formula	symmetry	system	method	result	measured
BC8 Sn	-	-2% uniaxial strain parallel to [001]	GFN1-xTB (tight binding)	mean atomic volume 29.9 Å^3/atom	unstrained Sn (I41/amd): volume = 27.05 Å³/atom (diffraction)
GeSc4Te7	P-3m1, #164	-	rev-vdW-DF2	orientationally averaged effective hole mass (harmonic average) 0.366 m0	-